We ran CAM-B3LYP on SnTiBa2O6 (space group Fm-3m, #225) (under an applied pressure of 1.5 GPa) and found that its theoretical electronic band gap is 7.92 eV.
We ran AM05 on RhRuMgSi (space group F-43m, #216) and found that its theoretical electronic band gap is 0.00 eV.
When Si4C3Ge (space group I-42m, #121) (uniaxially strained by +0.5% along [110]) is calculated with MN12-SX, the theoretical electronic band gap is 0.92 eV.
In the lab, In2Ba2O5 (Ima2) shows an optical gap of 2.94 eV (at an unstated temperature, by diffuse reflectance spectroscopy, on a polycrystal). We ran HSE on brownmillerite In2Ba2O5 (uniaxially strained by -1.2% along [100]) and found that its theoretical electronic band gap is 2.24 eV.